Simulation summary

- SrFeRhP2 (space group I-4m2): DFT-HSE06 volume per atom 17 A^3/atom
- titanite-type CaGe2O5 (space group C2/c), uniaxial [010] strain of -2%: DFT-PBEsol volume per atom 11 A^3/atom; vs experiment: unstrained CaGe2O5 (P1): volume 11.28 Å³/atom (diffraction)
- Mg4CdTe5 (magnesium cadmium telluride) (space group I-4m2): PET-OMAD-S (machine-learned potential) volume per atom 34 A^3/atom
- Hf2ZrIr6Pt3 intermetallic (space group C2/m): SCAN+rVV10 volume per atom 15 A^3/atom